DFT results

Within VASP (HSE06 on PBE+U geometries), Hg in a 400 nm thick Ga21In15N36 layer doped to 2 × 10¹⁷ cm⁻³ is found to have a log10 of the SRH lifetime of -5.67 s. ThNiAs2 [P4/nmm] was studied in r2SCAN, where its volume equals 19.5 Å³/atom. Within r2SCAN+rVV10, TlSnF7 [P2_1] is found to have a hole self-trapping energy of 1.78 eV and a depth of the self-trapped hole's level of 3.58 eV. SiO2: α-quartz with 2 H added, in charge state +2, structure 943a1c was studied in our DFT code (PBEsol), where its energy from the start equals -0.05 eV. Ca4Cu8H [Pm] (spin-unpolarized) was studied in r2SCAN, where its density equals 5.04 g/cm³, its cohesive energy equals 3.31 eV/atom and its states at Fermi level equals 0.396 per eV per atom. Within r2SCAN, TlZr2BI2 [P-3m1] is found to have a density of 6.94 g/cm³, an energy above competing phases of 97 meV/atom, a cohesive energy of 4.46 eV/atom and a states at Fermi level of 0.44 per eV per atom. Within r2SCAN+U, Ba16Mn16O41 [C2/m] (remark: the magnetic order is undecided) is found to have a net moment of 0.85 μB/atom. Within HSE06+D3, monoclinic SiAs [C2/m] is found to have a theoretical least direct gap of 1.25 eV, a density of 4.04 g/cm³ and an energy above competing phases of -32 meV/atom. In experiments on it, the band gap is 1.45 eV (powder, diffuse reflectance) and the density is 3.76 g/cm³.